monoclinic IrTe2 [C2/m, monoclinic]
functional: r2SCAN, from the optical spectrum
Drude plasma energy ħω_p: 2.12 eV
measured: IrTe2 (P-3m1): plasma energy 4.84 eV (single crystal, in the basal plane, 300 K, reflectance)

6H-GaP [P6_3mc, hexagonal]
functional: harmonic phonons in HSE06 (as a correction to r2SCAN's)
HSE06 frequency of the softest zone-centre optic mode (negative when imaginary): 53 cm^-1
HSE06 hybrid-functional frequency of the top Gamma-point mode excluding the LO shift: 398 cm^-1
minimum phonon frequency over cell-doubling q-points from HSE06 (negative values denote imaginary frequencies): 29 cm^-1
wavenumber of the largest imaginary mode at the HSE06 level (written as negative, 0 if absent): 0 cm^-1
maximum phonon frequency (HSE06): 401 cm^-1
average phonon frequency (HSE06): 252 cm^-1
measured: GaP (zinc blende, F-43m): highest zone-centre phonon 367 cm⁻¹ (Raman spectroscopy)

rock-salt ScSe [Fm-3m], spin-orbit: if heavy
functional: anisotropic Eliashberg theory in r2SCAN
anisotropic Eliashberg Tc with the r2SCAN functional (incl. SOC correction, if any): 10.8 K

orthorhombic Si16BC14N [Pmm2, orthorhombic]
functional: r2SCAN
E_hull (compound itself excluded from the hull): 48 meV/atom
cohesive energy: 6.31 eV per atom

tetragonal Li2La2Pr4Ga [I4/mmm, tetragonal]
functional: r2SCAN
remark: 4f moments left out; the magnetic order is undecided
total magnetic moment per atom: 0.06 μB per atom

BeGeN2 [Pmc21]
functional: r2SCAN
G: 159 GPa
elastic modulus: 381 GPa

Aurivillius-phase Bi2W2O9 [Pbcn, orthorhombic]
functional: r2SCAN
enthalpy of formation: -1.99 eV per atom

TiMoN2 [Pmmn]
functional: r2SCAN, from the Fermi surface
average Drude plasma frequency: 2.29 eV